First-principles data

Q: What does PBE give for the (11-20) surface of Sn3C2Ge (space group P3m1) (3.8 Å film)?
A: The theoretical direct gap Eg,dir is 0.726 eV.

Task: estimate the HSEsol result for 2H-SiC (space group P63mc).
Answer: theoretical direct gap Eg,dir 4.963 eV
Measurements on SiC (3C, F-43m) find a smallest direct gap of 5.8 eV (X5v-X1c critical point transition, assigned with band calculation, reflectivity).

Task: estimate the HSE06@PBE result for α-germanium selenide (space group Pnma).
Answer: theoretical direct gap Eg,dir 1.463 eV
In the lab, it shows a smallest direct gap of 1.15 eV (single crystal, room-temperature absorption).

Task: estimate the LDA result for In2AlAs3(100) (space group Imm2) (4.2-Å-thick slab).
Answer: theoretical direct gap Eg,dir 1.709 eV

Q: What does PBE+D3(BJ) give for a two-dimensional crystal of MoWSe4 (space group C2/m) (thickness of 2 layers)?
A: The theoretical direct gap Eg,dir is 1.319 eV.
As measured, bulk MoWSe4 (alloy, P63/mmc) has a smallest direct gap of 1.56 eV (optical absorption at room temperature).

Q: What does PBEsol give for the (100) surface of HfZrO4 (space group Pmmn) (5.4 Å film)?
A: The theoretical direct gap Eg,dir is 2.532 eV.

Q: What does HSE06 give for Li2SnN2(11-20) (space group P-3m1) (8.1-Å-thick slab)?
A: The theoretical direct gap Eg,dir is 1.721 eV.

Task: estimate the HSE06@PBE result for SnGeO4(010) (space group P21212) (7.7-Å-thick slab).
Answer: theoretical direct gap Eg,dir 2.844 eV

Task: estimate the HSE06@PBE result for a two-dimensional crystal of 1T-SnSSe (thickness of 4 layers).
Answer: theoretical direct gap Eg,dir 1.489 eV

Task: estimate the PBEsol result for Ga2AlPAs2(010) (space group Imm2) (11.9-Å-thick slab).
Answer: theoretical direct gap Eg,dir 1.415 eV

Task: estimate the PBE+D3(BJ) result for Ga5As3Sb2(010) (space group Cm) (4.2-Å-thick slab).
Answer: theoretical direct gap Eg,dir 1.649 eV
As measured, GaAs0.6Sb0.4 (alloy, F-43m) has a band gap of 0.95 eV (298 K, E0 transition; flash-evaporated films and bulk samples, optical measurement).

Task: estimate the r²SCAN+D3(BJ) result for a two-dimensional crystal of BiSbTe3 (space group R3m) (thickness of 2 layers).
Answer: theoretical direct gap Eg,dir 0.731 eV

Q: What does PBEsol give for hexagonal lanthanum oxide(0001) (space group P-3m1) (12.1-Å-thick slab)?
A: The theoretical direct gap Eg,dir is 4.057 eV.
Measurements on La2O3 (C-form, Ia-3) find an optical gap of 5.6 eV (film, onset of strong absorption, UV absorption edge).

Q: What does PBE give for a two-dimensional crystal of CdI2-type hafnium diselenide (number of layers: 1)?
A: The theoretical direct gap Eg,dir is 1.457 eV.
When bulk HfSe2 (1T, P-3m1) is measured, the smallest direct gap is 2.02 eV (reflectivity).

Task: estimate the LDA (VWN) result for a two-dimensional crystal of tetradymite-type Bi2Se2Te (number of layers: 1).
Answer: theoretical direct gap Eg,dir 1.176 eV
In the lab, bulk Bi2Se2Te (alloy, R-3m) shows a band gap of 0.25 eV (ARPES at 10-80 K).

Q: What does HSE06 give for AlN (space group Fm-3m)?
A: The theoretical direct gap Eg,dir is 7.333 eV.
In experiments on AlN (F-43m), the smallest direct gap is 5.93 eV (film, spectroscopic ellipsometry).

Q: What does PBEsol give for Al2AsP(010) (space group Pmc21) (13.6-Å-thick slab)?
A: The theoretical direct gap Eg,dir is 1.489 eV.

Q: What does PBE+D3(BJ) give for the (11-20) surface of Zn3S2Se (space group P3m1) (3.9 Å film)?
A: The theoretical direct gap Eg,dir is 2.731 eV.

Q: What does optB88-vdW give for SrCa4S5 (space group R-3m)?
A: The theoretical direct gap Eg,dir is 3.019 eV.

Task: estimate the LDA result for the (010) surface of Ti2N2O (space group Cmc21) (9.0 Å film).
Answer: theoretical direct gap Eg,dir 2.112 eV

Task: estimate the GLLB-SC result for wurtzite cadmium sulfide.
Answer: theoretical direct gap Eg,dir 2.464 eV
When it is measured, the band gap is 2.5 eV (wurtzite, bulk).

Q: What does HSE06@PBE give for a sheet of Sn2Ge2SeTe3 (space group Pm) (1 layer) (remark: doubtful: the step to a band edge, which was taken from another method's bands, may not hold here)?
A: The theoretical direct gap Eg,dir is 0.627 eV.

Q: What does HSE06@PBE give for the (100) surface of Si2CN4 (space group Aea2) (8.3 Å film)?
A: The theoretical direct gap Eg,dir is 5.127 eV.

Task: estimate the PBE+D3(BJ) result for a sheet of Sb2S3 (space group R-3m) (2 layers).
Answer: theoretical direct gap Eg,dir 0.493 eV
When bulk Sb2S3 (Pnma) is measured, the smallest direct gap is 1.72 eV (single crystal, optical absorption).

Q: What does PBE give for YScAlN3(11-20) (space group P3m1) (4.8-Å-thick slab)?
A: The theoretical direct gap Eg,dir is 0.632 eV.

Q: What does HSE06 give for delafossite LaCuO2?
A: The theoretical direct gap Eg,dir is 4.207 eV.

Q: What does PBEsol give for InGaAlP3(11-20) (space group P3m1) (7.9-Å-thick slab)?
A: The theoretical direct gap Eg,dir is 1.536 eV.

Q: What does HSE06@PBE give for GeSiO4(110) (space group C2221) (10.2-Å-thick slab)?
A: The theoretical direct gap Eg,dir is 5.923 eV.

Task: estimate the r2SCAN result for a sheet of alpha-SnO (space group P4/nmm) (1 layer).
Answer: theoretical direct gap Eg,dir 3.678 eV
In experiments on bulk SnO (P4/nmm), the smallest direct gap is 2.5 eV.

Q: What does PBE give for InGa5P3As3(10-10) (space group P31m) (12.0-Å-thick slab)?
A: The theoretical direct gap Eg,dir is 1.281 eV.

Q: What does HSEsol give for AlPS4 (space group I-4)?
A: The theoretical direct gap Eg,dir is 3.620 eV.

Q: What does HSEsol give for anatase titanium dioxide?
A: The theoretical direct gap Eg,dir is 3.880 eV.
Measurements on TiO2 (I41/amd) find a smallest direct gap of 3.5 eV (anatase).